According to EAM (force field), CoPd3 intermetallic in P6_3/mmc, #194 has a volume per atom of 14.0 Å³ per atom. According to vdW-DF-cx, Ag in Im-3m, #229 has a volume per atom of 17.1 Å³ per atom. In the lab, Ag (Fm-3m) shows a volume of 16.87 Å³/atom (diffraction). At the GGA-PBEsol level, cubic perovskite CsGeBr3 shows a conduction-band effective mass of 0.07 m_0. According to HSE06@PBE, diamond cubic Si in Fd-3m has a theoretical bandgap energy of 1.16 eV. In experiments on it, the band gap is 1.12 eV (adamantine, 300 K). At the EAM (force field) level, purple plague (AuAl2) in Fm-3m (-0.75% uniaxial strain along [001]) shows an energy relative to the unstrained structure of -0.146 meV atom⁻¹ and a uniaxial stress σ (positive in tension) of 0.309 GPa. At the optB88-vdW level, Zn2Cd3Sn3O8 in P4mm (remark: doubtful: it includes the strain energy of another functional's geometry) shows a ΔHf of -1.14 eV atom⁻¹. According to GGA-PBEsol, Sr2RuNbO6 in I4/m has a lowest optical phonon frequency at Γ (imaginary shown as negative) of 16.11 cm-1. According to WC, Ge7Si in P3m1 (remark: doubtful: it includes the strain energy of another functional's geometry) has a ΔHf of 0.02 eV atom⁻¹. According to revPBE, Tl3AsSe3 in R3m, #160 has a theoretical lowest direct band-gap energy E_dir of 0.795 eV. Experiment gives Tl3AsSe3 (R3m) a band gap of 1.3 eV. According to GGA-PBEsol, FeCoMn2 intermetallic in Fm-3m, #225 (on the lattice of FeCoPd2) has a largest atomic spin magnetic moment of 2.964 μ_B. At the GGA-PBEsol level, GeWO5 in I4mm, #107 (at 3 GPa) shows an a-axis lattice constant of 5.036 Å, a c-axis length of 8.681 Å, a density of 5.075 g/cm3, an average nearest-neighbor distance of 1.792 Å, a shortest center-to-vertex distance in the Ge coordination polyhedron of 1.795 Å and a longest Ge bond length in the first coordination shell of 1.800 Å. At the LDA (VWN) level, Pt2NiCd intermetallic in C2/m, #12 (+0.5% biaxial strain in the (010) plane) shows a theoretical bandgap energy of 0.00 eV. At the GGA-PBEsol level, Ge2V2Te5 in P-3m1, #164 (P-3m1 order with 43% unlike pairs) (remark: doubtful: it includes the strain energy of another functional's geometry) shows a ΔHf of -0.08 eV atom⁻¹. According to DFT-LDA, the indium scandium oxide InSc3O6 in Cm, #8 has a conduction-band effective mass of 0.67 m_0. According to HSE06@PBE, SiO2 in Cmce, #64 (+1% uniaxial strain along [010]) has a theoretical lowest direct band-gap energy E_dir of 7.181 eV. Experimentally, unstrained SiO2 (P42/mnm) has an optical gap of 8.75 eV (single crystal, 290 K, optical absorption threshold). At the GGA-PBE level, the barium iron boride BaFe4B in Pnma, #62 shows a volume per atom of 14.6 Å³ per atom.